Simulation summary

According to r2SCAN, Na2CdSnTe4 in I-4 has a V/N of 38.4 Å3/atom.
At the r2SCAN level, Ni4CuRh3 in P4/mmm shows a V/N of 12.1 Å3/atom.
When Zn2P2O7 (C2/c) is measured, the volume is 11.02 Å³/atom (350 K, diffraction). At the HSE06 level, thortveitite-type zinc diphosphate shows a V/N of 10.9 Å3/atom.
At the MACE-MPA-0 (machine-learned potential) level, Al2RbKO4 in I-4 shows a V/N of 15.6 Å3/atom.